Calculated properties

Compound  Space group  Method  Result  experiment
Sc5InAlN7 (scandium indium aluminum nitride)  R3m  PBEsol  elastic constant C13 100.9 GPa; elastic constant C33 430.8 GPa; elastic constant C44 125.0 GPa; Poisson's ratio (Hill average) 0.231; longitudinal speed of sound in a polycrystal 8.908 km/s; transverse speed of sound in a polycrystal 5.270 km/s  -
GaAl6P4As3  R3m  r²SCAN  elastic constant C13 40.94 GPa; elastic constant C33 168.9 GPa; elastic constant C44 43.31 GPa; Poisson's ratio (Hill average) 0.253; Vickers hardness (empirical estimate) 7.436 GPa; longitudinal speed of sound in a polycrystal 6.822 km/s  -
intermetallic SrAg2Zn  R-3m  PBEsol  elastic constant C13 22.93 GPa; elastic constant C33 58.17 GPa; elastic constant C44 15.06 GPa; Drude plasma energy (mean over directions) 6.083 eV; Drude plasma energy (in the basal plane) 6.909 eV; Drude plasma energy (along c) 3.943 eV  -
intermetallic Ir2NiGa  P4/mmm  r²SCAN  elastic constant C13 241.5 GPa; elastic constant C33 338.6 GPa; elastic constant C44 173.5 GPa; Poisson's ratio (Hill average) 0.340; longitudinal speed of sound in a polycrystal 4.978 km/s; transverse speed of sound in a polycrystal 2.451 km/s  -
SrAgSb (strontium silver antimonide)  P-6m2  LDA  elastic constant C13 19.99 GPa; elastic constant C33 73.78 GPa; elastic constant C44 20.80 GPa; Poisson's ratio (Hill average) 0.278; longitudinal speed of sound in a polycrystal 3.814 km/s; transverse speed of sound in a polycrystal 2.115 km/s  SrAgSb (P63/mmc): longitudinal speed of sound = 3.803 km/s (polycrystal, 295 K, ultrasonic pulse), transverse speed of sound = 2.236 km/s (polycrystal, 295 K, ultrasonic pulse)
ScInN2 (scandium indium nitride)  R3m  vdW-DF-cx  elastic constant C13 84.34 GPa; elastic constant C33 213.3 GPa; elastic constant C44 31.32 GPa; Poisson's ratio (Hill average) 0.359; longitudinal speed of sound in a polycrystal 6.066 km/s; transverse speed of sound in a polycrystal 2.848 km/s  -
NaNbO2  R3m  PBEsol  elastic constant C13 45.42 GPa; elastic constant C33 277.7 GPa; elastic constant C44 59.01 GPa; Poisson's ratio (Hill average) 0.242; longitudinal speed of sound in a polycrystal 7.125 km/s; transverse speed of sound in a polycrystal 4.159 km/s  -
La2AsTe  R3m  PBEsol  elastic constant C13 49.45 GPa; elastic constant C33 115.6 GPa; elastic constant C44 47.28 GPa; Drude plasma energy (mean over directions) 2.661 eV; Drude plasma energy (in the basal plane) 3.089 eV; Drude plasma energy (along c) 1.469 eV  -
FePdAl2  P4/mmm  HSE06  elastic constant C13 112.0 GPa; elastic constant C33 323.2 GPa; elastic constant C44 110.9 GPa; Poisson's ratio (Hill average) 0.257; longitudinal speed of sound in a polycrystal 6.790 km/s; transverse speed of sound in a polycrystal 3.883 km/s  -
Sn4HfS4Se6  P3m1  rVV10  elastic constant C13 16.45 GPa; elastic constant C33 34.29 GPa; elastic constant C44 8.68 GPa; Poisson's ratio (Hill average) 0.273  -
TiTaMoRu  P4mm  PBEsol  elastic constant C13 145.2 GPa; elastic constant C33 403.2 GPa; elastic constant C44 73.95 GPa; Drude plasma energy (mean over directions) 5.783 eV; Drude plasma energy (in the basal plane) 6.035 eV; Drude plasma energy (along c) 5.243 eV  -
Ru2CuZn  P4mm  PBEsol  elastic constant C13 173.0 GPa; elastic constant C33 241.6 GPa; elastic constant C44 139.9 GPa; Drude plasma energy (mean over directions) 4.824 eV; Drude plasma energy (in the basal plane) 5.485 eV; Drude plasma energy (along c) 3.108 eV  -
Cd2ZnSeTe2  I-4m2  LDA  elastic constant C13 43.99 GPa; elastic constant C33 67.56 GPa; elastic constant C44 25.36 GPa; Poisson's ratio (Hill average) 0.339; longitudinal speed of sound in a polycrystal 3.615 km/s; transverse speed of sound in a polycrystal 1.786 km/s  -
RbCs4AuP2 (rubidium cesium gold phosphide)  R-3m  LDA  elastic constant C13 7.90 GPa; elastic constant C33 54.06 GPa; elastic constant C44 5.34 GPa; Poisson's ratio (Hill average) 0.335; longitudinal speed of sound in a polycrystal 2.542 km/s; transverse speed of sound in a polycrystal 1.265 km/s  -
Al2S2Se  I4_1md  PBEsol  elastic constant C13 13.25 GPa; elastic constant C33 49.62 GPa; elastic constant C44 21.13 GPa; Poisson's ratio (Hill average) 0.225; longitudinal speed of sound in a polycrystal 4.492 km/s; transverse speed of sound in a polycrystal 2.678 km/s  -
intermetallic PdCd2  P-3m1  PBEsol  elastic constant C13 70.48 GPa; elastic constant C33 147.4 GPa; elastic constant C44 17.28 GPa; Poisson's ratio (Hill average) 0.399; longitudinal speed of sound in a polycrystal 3.369 km/s; transverse speed of sound in a polycrystal 1.379 km/s  -